When tantalum pentoxide in No. 55 is calculated with PET-OMat-S (machine-learned potential), the volume is 18 Å³ per atom. When Ta2O5 (Pmmm) is measured, the volume is 12.73 Å³/atom (diffraction).
We ran GGA-PBEsol on Cs2ClBr in No. 123 (+1.2% biaxial strain in the (001) plane) and found that its volume is 37 Å³ per atom.
We ran MACE-MPA-0 (machine-learned potential) on pyrochlore lutetium titanate and found that its volume is 11 Å³ per atom.
When TaVS8 in No. 89 is calculated with GGA-PBE, the volume is 18 Å³ per atom.
When Ta2Se5 in No. 59 is calculated with GGA-PBEsol, the volume is 31 Å³ per atom.
We ran PET-OMat-S (machine-learned potential) on AuAgAl4 in No. 66 and found that its volume is 18 Å³ per atom.
We ran PET-MAD-S 1.6 (machine-learned potential) on AlAgCu in No. 74 and found that its volume is 16 Å³ per atom.
We ran r²SCAN on TaRuCN in P3m1 and found that its volume is 11 Å³ per atom.